Simulation summary

PBEsol gives SrLaGaO4 [I4mm] a V/N of 13.2 Å³ per atom.
PBEsol gives LaFe4P12 [Im-3] (+2.25% biaxial strain in the (001) plane) a V/N of 14.1 Å³ per atom. As measured, unstrained LaFe4P12 (Im-3) has a volume of 14.13 Å³/atom (diffraction).
PBE gives monoclinic Mo4Ti3 [No. 12] a V/N of 16.0 Å³ per atom.
PBE+U predicts that Cs2Mn4Zn2O7 [P42/mnm] has a V/N of 15.6 Å³ per atom.
PBE gives rhombohedral Bi [R-3m] a V/N of 36.8 Å³ per atom. Experiment gives it a volume of 35.38 Å³/atom (diffraction).
PBE gives zinc-blende ZnSe [F-43m] (-3% biaxial strain in the (001) plane) a V/N of 23.5 Å³ per atom. Experiment gives unstrained ZnSe (F-43m) a volume of 22.76 Å³/atom (diffraction).
optB88-vdW gives InGa2SbAs2 [P3m1] a V/N of 27.7 Å³ per atom.
PBEsol gives monoclinic NiTi7Si8 [No. 6] ((001) in-plane biaxial strain of +1.2%) a V/N of 14.4 Å³ per atom.